crystal & space group & system & theory & remark & result & observed \\
\hline
MnPtGa & P63/mmc & -2.4% biaxial strain in the (0001) plane & GGA-PBE & - & net spin moment 1.1 μ_B/atom & unstrained MnPtGa (P63/mmc): saturation moment per atom 1.1 μB (single crystal, 2 K, SQUID-VSM magnetometry) \\
Fe$_3$Pt$_2$Ni$_5$ & C2/m & - & GGA-PBE & - & average DOS within approximately ±0.2 eV of the Fermi level 1.134 states/eV per atom; spin polarisation of the electronic states near the Fermi level -67.94 %; largest on-site spin moment 2.801 μB & - \\
TiSiC$_2$ & P6$_3$mc & - & GGA-PBE & - & total energy with respect to the P3m1 configuration with 25% unlike-atom pairs 53.21 meV/atom & - \\
Co$_3$SeSn$_2$Te & R3m & - & RPBE & - & average DOS within approximately ±0.2 eV of the Fermi level 0.597 states/eV per atom; spin polarisation of the electronic states near the Fermi level 22.87 %; largest on-site spin moment 0.252 μB & - \\
carbon (C) & Fd-3m & uniaxial strain ε = +4.5% along [001] & GGA-PBEsol & - & lowest q = 0 optical phonon frequency ν$_{opt}$ (minus sign if imaginary) 1233 cm^-1; ⟨ε$_∞$⟩ 5.876; static refractive index n(0) averaged over directions 2.424; Δn (n$_e$ − n$_o$) 0.115 & unstrained C (diamond, Fd-3m): electronic permittivity 5.66 (square of optical refractive index), refractive index 2.42 (average index); unstrained C (graphite, P63/mmc): size of the birefringence 0.5 (single crystal) \\
Ca$_3$PbF$_8$ & P4/mmm & - & PET-MAD-S 1.6 (machine-learned potential) & - & cell volume per atom 14 Å³/atom & - \\
Cs$_4$RuPtF$_{12}$ & P-3m1 & - & GGA-PBE & - & density ρ 4.796 g/cm^3; avg. NN distance r$_{NN}$ 2.237 Å; cell parameter a 6.340 Å; unit cell dimension c 10.50 Å; average of the 6 shortest interatomic distances from the Ru site 1.950 Å & - \\
AuGaPAs & R3m & - & GGA-PBE & - & formation energy from the elements -0.1 eV/atom & - \\
GaSbSe$_2$Te & - & freestanding sheet, ε$_{biax}$ = +3% in plane & GGA-PBEsol & - & theoretical direct band gap 0.872 eV & - \\
CdCo$_3$O$_4$ & Pm-3m & - & TPSS & not the ground state & average DOS within approximately ±0.2 eV of the Fermi level 1.304 states/eV per atom; spin polarisation of the electronic states near the Fermi level -82.22 %; largest on-site spin moment 2.600 μB & - \\
WMoN$_2$ & P-3m1 & under uniaxial strain of +3% in the [0001] direction, other dimensions fixed & PW91 & - & average DOS within approximately ±0.2 eV of the Fermi level 0.489 states/eV per atom; mean carrier speed at the Fermi energy 6.871 10⁵ m/s & - \\
Ga2InN3 & R3 & - & AM05 & doubtful: it includes the strain energy of another functional's geometry & formation energy from the elements -0.3 eV/atom & - \\